Simulation summary

| compound | symmetry | case | functional | remark | result | experiment |
|---|---|---|---|---|---|---|
| CuTlSeS | #81 | - | WC | - | density of states within about 0.4 eV of the Fermi energy 0.196 states/eV per atom | - |
| Fe<sub>3</sub>Ir<sub>2</sub>PdNi<sub>6</sub> | #25 | +2.4% (001) biaxial strain | r2SCAN | - | density of states within about 0.4 eV of the Fermi energy 0.698 states/eV per atom; spin polarization P close to the Fermi level -32.53 %; largest local spin magnetic moment μ<sub>spin</sub> 3.231 Bohr magnetons | - |
| Hf<sub>3</sub>NbSe<sub>8</sub> | #187 | constrained to the Mo<sub>3</sub>NbSe<sub>8</sub> lattice | r2SCAN | - | density of states within about 0.4 eV of the Fermi energy 0.351 states/eV per atom | - |
| TaMo<sub>3</sub>S<sub>7</sub>Se | #156 | - | rVV10 | - | density of states within about 0.4 eV of the Fermi energy 0.203 states/eV per atom | - |
| Ni<sub>3</sub>Cd | #139 | FM state | r2SCAN | - | density of states within about 0.4 eV of the Fermi energy 0.885 states/eV per atom; spin polarization P close to the Fermi level -55.87 %; largest local spin magnetic moment μ<sub>spin</sub> 0.530 Bohr magnetons | - |
| PdCu<sub>3</sub>Au<sub>3</sub>In<sub>5</sub> | #156 | - | HSE06 | - | density of states within about 0.4 eV of the Fermi energy 0.283 states/eV per atom | - |
| U<sub>3</sub>As<sub>4</sub> | #220 | - | HSEsol | - | density of states within about 0.4 eV of the Fermi energy 0.387 states/eV per atom; spin polarization P close to the Fermi level 85.18 %; largest local spin magnetic moment μ<sub>spin</sub> 1.990 Bohr magnetons | ordered moment 1.85 μB (single crystal, for U, 4 K, magnetisation along the [111] easy axis) |
| Ni<sub>5</sub>Co<sub>2</sub>Cu<sub>4</sub> | #8 | - | HSE06 | - | density of states within about 0.4 eV of the Fermi energy 0.296 states/eV per atom; spin polarization P close to the Fermi level -26.98 %; largest local spin magnetic moment μ<sub>spin</sub> 2.207 Bohr magnetons | - |
| UPt4B | P6/mmm | - | TM | - | density of states within about 0.4 eV of the Fermi energy 0.867 states/eV per atom; spin polarization P close to the Fermi level 58.92 %; largest local spin magnetic moment μ<sub>spin</sub> 2.169 Bohr magnetons | - |
| Pd<sub>3</sub>Te<sub>8</sub> | #148 | at a pressure of 8 GPa | LDA | - | density of states within about 0.4 eV of the Fermi energy 0.475 states/eV per atom | - |
| Ca<sub>3</sub>Ag<sub>2</sub>Sn<sub>2</sub>As<sub>4</sub> | #164 | constrained to the Ca<sub>3</sub>Ag<sub>2</sub>Sn<sub>2</sub>P<sub>4</sub> lattice | LDA | - | density of states within about 0.4 eV of the Fermi energy 0.160 states/eV per atom | - |
| LaRuMnSi<sub>2</sub> | #119 | - | r2SCAN | - | density of states within about 0.4 eV of the Fermi energy 0.381 states/eV per atom; spin polarization P close to the Fermi level 18.96 %; largest local spin magnetic moment μ<sub>spin</sub> 3.223 Bohr magnetons | - |
| MoWB | #127 | - | HISS | - | density of states within about 0.4 eV of the Fermi energy 0.397 states/eV per atom | - |
| CaLaLiIn | P4/nmm | - | PBEsol | - | density of states within about 0.4 eV of the Fermi energy 0.920 states/eV per atom; relative energy E<sub>rel</sub> (reference: F-43m ordering) 28.61 meV atom⁻¹ | - |
| Pt<sub>2</sub>NiAl<sub>3</sub> | #72 | - | r2SCAN | - | density of states within about 0.4 eV of the Fermi energy 0.482 states/eV per atom; relative energy E<sub>rel</sub> (reference: P-4m2 ordering) 11.12 meV atom⁻¹ | - |
| BaCaPb4 | Pnma | +4.5% biaxial strain in the (010) plane | HSE06 | - | density of states within about 0.4 eV of the Fermi energy 0.457 states/eV per atom; E<sub>strain</sub> 20.92 meV atom⁻¹; mean in-plane normal stress in the tension-positive convention 1.823 GPa | - |
| RhCoPtAl | #47 | ↑↑ spin arrangement | vdW-DF2 | doubtful: it relaxed to a cell whose proportions differ from the given one's by over 8% | density of states within about 0.4 eV of the Fermi energy 1.157 states/eV per atom; spin polarization P close to the Fermi level -46.71 %; largest local spin magnetic moment μ<sub>spin</sub> 1.766 Bohr magnetons | - |
| ReMo$_{4}$S$_{9}$Te | Cm, No. 8 | (001) plane strained biaxially by -2.4%, remaining dimensions unchanged | r2SCAN+D3(BJ) | - | density of states within about 0.4 eV of the Fermi energy 0.369 states/eV per atom; spin polarization P close to the Fermi level 18.37 %; largest local spin magnetic moment μ<sub>spin</sub> 0.512 Bohr magnetons | - |
| VMnFeMg | #216 | - | r2SCAN+rVV10 | doubtful | density of states within about 0.4 eV of the Fermi energy 0.568 states/eV per atom; spin polarization P close to the Fermi level -6.17 %; largest local spin magnetic moment μ<sub>spin</sub> 3.703 Bohr magnetons | - |
| TiNbSi4 | C2/m | +3% biaxial strain in the (001) plane | MS2 | - | density of states within about 0.4 eV of the Fermi energy 0.427 states/eV per atom | - |
| CrWN<sub>2</sub> | #8 | -0.75% (001) biaxial strain | r2SCAN | - | density of states within about 0.4 eV of the Fermi energy 0.356 states/eV per atom; largest local spin magnetic moment μ<sub>spin</sub> 2.864 Bohr magnetons | - |
| Ge<sub>7</sub>Si<sub>4</sub>C<sub>3</sub> | #160 | +2.4% (0001) biaxial strain, out-of-plane dimension fixed | GFN1-xTB (tight binding) | - | density of states within about 0.4 eV of the Fermi energy 0.127 states/eV per atom | - |
| La2IrO5 | I4/m | at 2.5 GPa | SOGGA | - | density of states within about 0.4 eV of the Fermi energy 0.583 states/eV per atom | - |
| Zr<sub>2</sub>TiV<sub>6</sub>Mn<sub>3</sub> | #71 | -0.5% strain applied along the [001] axis | PBEsol | - | density of states within about 0.4 eV of the Fermi energy 1.046 states/eV per atom; E<sub>strain</sub> 0.219 meV atom⁻¹; uniaxial stress σ (positive in tension) -1.158 GPa | - |